Simulation summary

r2SCAN+U predicts that V2F7 (C2/c) has a volume of 14.3 Å³ per atom. r2SCAN meta-GGA gives ScMn6Fe2Ge4 (Cmmm) a volume of 15.2 Å³ per atom. PBE0 predicts that cubic CaHfF6 has a volume of 19.4 Å³ per atom. Experiment gives TaV2 (Fd-3m) a volume of 15.29 Å³/atom (diffraction). DFT (PBE) predicts that C14 TaV2 has a volume of 15.1 Å³ per atom. r2SCAN meta-GGA gives KTi4C2O3 (P63/mmc) a volume of 10.9 Å³ per atom. vdW-DF3-opt2 gives gamma-indium monoselenide a volume of 29.5 Å³ per atom. r2SCAN+U gives K3FeF6 (P21/c) a volume of 16.5 Å³ per atom. DFT (PBE) gives Na3LiPt2S6 (C2/m) a volume of 18.9 Å³ per atom. r2SCAN+rVV10 predicts that RbLi2AsS4 (I-42m) has a volume of 23.0 Å³ per atom. r2SCAN meta-GGA predicts that ScNbS2 (P21/m) has a volume of 16.9 Å³ per atom. HSE06 hybrid DFT gives KTl2PdCl5 (P4/mmm) a volume of 30.0 Å³ per atom. r2SCAN+D4 gives PH2F3 (Cmc21) a volume of 11.1 Å³ per atom.